Simulation summary

| Crystal | Space group | System | Functional | Remark | Result | observed |
|---|---|---|---|---|---|---|
| rock-salt AgI | - | S replacing I (SI), doped with 25% sulfur | r2SCAN+D3(BJ) | - | computed widest band gap in the vicinity of the Fermi level 0.494 eV; computed ε(lowest unoccupied) − ε(highest occupied) 0.000 eV | undoped AgI (P63mc): band gap = 2.8 eV |
| In4GaP2As3 | Cm | neutral vacancy on the In sublattice (VIn) (site 2 of 4), supercell of 30 atoms | GGA-PBEsol | - | average outward breathing displacement of the defect's nearest neighbours -0.412 Å; maximum change in position of a host atom 0.481 Å | - |
| W4S7Te | P3m1 | neutral vacancy on the W sublattice (VW) (site 3 of 4), supercell of 36 atoms | PBE+D3(BJ) | - | average outward breathing displacement of the defect's nearest neighbours 0.001 Å; maximum change in position of a host atom 0.318 Å | - |
| (11-20) GeSi4C surface | P3m1 | 7.2 Å thick | r²SCAN | doubtful: it includes the strain energy of another functional's geometry | surface energy σ 0.93 J/m² | - |
| Cs2TiPS | P2/m | - | GGA-PBE | - | lattice constant a 3.601 Å; unit-cell parameter b 11.80 Å; cell parameter along the c axis 3.700 Å | - |
| InScGaAlO6 | Cm | - | GGA-PBE | - | formation energy referenced to the Cm phases of InGa2AlO6 and InSc2AlO6 -53.96 meV atom⁻¹ | - |
| L10 CoPt | P4/mmm | (110) surface, 5.6 Å film | GGA-PBE | - | density of electronic states g(E) within roughly 0.2 eV on either side of the Fermi level 1.643 states/eV per atom; largest local spin magnetic moment μ_spin 2.094 μ_B | - |
| WTe2 | - | 2D form | r2SCAN+rVV10 | - | ionisation energy 4.86 eV | - |
| Na4SiGeSO5 | Cm | - | SevenNet-l3i5 (machine-learned potential) | - | transverse sound velocity vt of the polycrystalline aggregate 2.835 km s⁻¹; θD from elastic constants 376.0 K | - |
| Zn4TeSe2S | P-42m | - | rSCAN | doubtful: it includes the strain energy of another functional's geometry | ΔHf -0.77 eV atom⁻¹ | - |
| BaCuO2 | Cmcm | - | GGA-PBEsol | - | ΔHf -1.75 eV atom⁻¹ | - |
| HfSnO4 | I41md | neutral O vacancy (next to 2 Hf and 1 Sn), 24-atom cell | r²SCAN | - | average outward breathing displacement of the defect's nearest neighbours -0.053 Å; maximum change in position of a host atom 0.683 Å | - |
| (110) Ti2PdZn surface | P4/mmm | 4.5 Å thick | PET-OMAD-S (machine-learned potential) | - | surface energy σ 1.63 J/m² | - |
| In2AlGaO6 | Cm | - | SevenNet-l3i5 (machine-learned potential) | - | cell volume per atom 12.5 Å3/atom | - |
| ZnCdNi4O8 | F-43m | - | WC | - | computed E_gap 0.00 eV | - |
| Cr3TaCN3 | P3m1 | (11-20) surface, 4.1 Å film | GGA-PBE | doubtful: it includes the strain energy of another functional's geometry | surface energy σ 2.55 J/m² | - |
| cubic Laves phase CaNi2 | - | Sr replacing Ca (SrCa), substituted fraction x = 1/8 | GGA-PBEsol | - | density of electronic states g(E) within roughly 0.4 eV on either side of the Fermi level 0.791 states/eV per atom | - |
| (11-20) Al2AsP surface | P3m1 | 5.9 Å thick | HSE06@PBE | - | electron affinity 4.20 eV | - |
| Cd4S3Te | R-3m | - | GGA-PBEsol | - | density of electronic states g(E) within roughly 0.2 eV on either side of the Fermi level 0.158 states/eV per atom | - |
| TiSn2Se6 | C2/m | sheet, 2 layers | PBE+D3(BJ) | - | average nearest-neighbour interatomic distance 2.632 Å; thickness t measured between outermost atomic centres 9.361 Å; mean interlayer d-spacing 5.983 Å | - |
| (100) LaIrGe3 surface | I4mm | 8.9 Å thick | r²SCAN | - | surface energy σ 1.06 J/m² | - |
| MgCd2Zn2Te5 | Imm2 | (010) surface, 8.9 Å film | PBE+D3 | - | ionisation energy 5.24 eV | - |
| HfTiSi3Ge | Cm | - | r²SCAN | - | lattice constant a 7.235 Å; unit-cell parameter b 7.254 Å; cell parameter along the c axis 7.368 Å | - |
| zinc-blende BN | - | - | rSCAN | - | cell volume per atom 5.9 Å3/atom | volume = 5.91 Å³/atom (diffraction) |